LDA run on copper (Fm-3m), at 1.5 GPa finished: density of states N(E) averaged over approximately E_F ± 0.2 eV = 0.287 states/eV per atom, Fermi-surface average of v_F = 11.13 10⁵ m/s
r²SCAN run on In6AlAs7 (Cm), +1.6% uniaxial strain along [100], other dimensions held finished: E(ε) − E(0) = 1.983 meV/atom, longitudinal stress in uniaxial tension (+) or compression (−) = 1.425 GPa
PBE run on K2AuAs (Cmcm), -1% biaxial strain in the (001) plane (remark: doubtful) finished: orientationally averaged effective hole mass (harmonic average) = 1.340 m_0
PBEsol run on hafnium molybdenum oxide HfMoO₅ (I4mm) finished: ρ = 4.432 g/cc, mean nearest-neighbour distance = 1.855 Å, cell parameter a = 5.255 Å, c = 9.619 Å, mean distance d_avg of the 5 nearest atoms from the Hf site = 2.000 Å
HSE06@PBE run on ClLiPY (R3m), ε_biax = +1.5% in the (0001) plane finished: calculated band-gap energy = 2.8 eV
HSE06 run on chromium platinum sulfide CrPtS₄ (P2/m), (100)-plane biaxial strain: +3%, cell clamped out of plane finished: calculated band-gap energy = 0.0 eV
LDA run on TlGaPAs (Pmm2), +2% uniaxial strain along [001] finished: mean atomic volume = 24 Å3/atom
PBEsol run on gallium aluminum nitride GaAlN₂ (P3m1), (0001)-plane biaxial strain: +2.4%, cell clamped out of plane finished: mean nearest-neighbour distance = 1.937 Å, shortest Al nearest-neighbour distance = 1.914 Å, longest center-to-vertex distance in the Al coordination polyhedron = 1.945 Å
r²SCAN run on W3MoO12 (P4/mmm), -2.4% biaxial strain in the (110) plane finished: cell parameter a = 7.592 Å, c = 3.713 Å, ρ = 6.520 g/cc, mean nearest-neighbour distance = 1.876 Å, shortest W nearest-neighbour distance = 1.857 Å, longest center-to-vertex distance in the W coordination polyhedron = 1.903 Å
optB88-vdW run on NiAs-type PtSn (P63/mmc), -3% uniaxial strain along [11-20] finished: min. optical phonon freq. at Γ (imag. as negative) = 62.98 cm⁻¹
PBEsol run on Ge₃HfSi₃W₂ (I4mm) finished: formation energy from the elements = -0.3 eV/atom
PBE run on iron lead germanide Fe₂₁Pb₂Ge₆ (Fm-3m) finished: largest local magnetic moment (spin contribution) = 3.020 μB
PBEsol run on lead tin titanium oxide Pb₂SnTi₃O₉ (P4/mmm) finished: calculated band-gap energy = 1.2 eV
PBE+U run on MnO₆TeY (C2/c) finished: calculated E_CBM − E_VBM over the mesh k-points only (may exceed the true E_g, taken as 0 if below 0.1 eV) = 1.32 eV
PBEsol run on wurtzite GeSi (P6₃mc), -1.2% [11-20] uniaxial strain (remark: without LO-TO splitting) finished: top zone-centre optical mode = 411 cm⁻¹ [lab value: Si0.5Ge0.5 (diamond-type random alloy, Fd-3m): highest zone-centre phonon 490 cm⁻¹ (film, 300 K, Raman scattering)]
MS2 run on Na2TaNbO6 (R-3) finished: mean atomic volume = 12 Å3/atom
MACE-MPA-0 (machine-learned potential) run on La-Bi compound La₂Bi (I4/mmm), ε_biax = +1.5% in the (001) plane finished: mean atomic volume = 35 Å3/atom
PBEsol run on zinc-blende indium monophosphide, ε_biax = +2.4% in the (001) plane finished: ρ = 4.675 g/cc, mean nearest-neighbour distance = 2.564 Å, shortest P nearest-neighbour distance = 2.564 Å, longest center-to-vertex distance in the P coordination polyhedron = 2.564 Å, strain component in the direction normal to (001) = -2.737 % [lab value: unstrained InP (F-43m): density 4.79 g/cm³ (theoretical density)]
PBE run on Ge₄HfSi₄Ti₂Zr (C2) finished: density of states N(E) averaged over approximately E_F ± 0.4 eV = 0.341 states/eV per atom
PET-OMat-S (machine-learned potential) run on TaNbVN3 (P-6) (remark: without LO-TO splitting) finished: top zone-centre optical mode = 656 cm⁻¹
SevenNet-0 (machine-learned potential) run on Cu2AlGaSe4 (P-3m1) finished: K_0 = 63 GPa
GLLB-SC run on lithium barium gallium phosphide LiBaGaP₂ (I-4m2), +2% strain along the [001] axis, no transverse cell relaxation finished: average electron effective mass = 0.38 m_0
r²SCAN run on Nb-Mo-Co compound Nb₃Mo₃Co₇ (R3m), -2% [0001] uniaxial strain finished: density of states N(E) averaged over approximately E_F ± 0.4 eV = 1.113 states/eV per atom, E(ε) − E(0) = 7.024 meV/atom, longitudinal stress in uniaxial tension (+) or compression (−) = -8.829 GPa
PBE run on magnesium mercury cobalt oxide Mg₂HgCo₃O₆ (P3m1) finished: calculated band-gap energy = 0.0 eV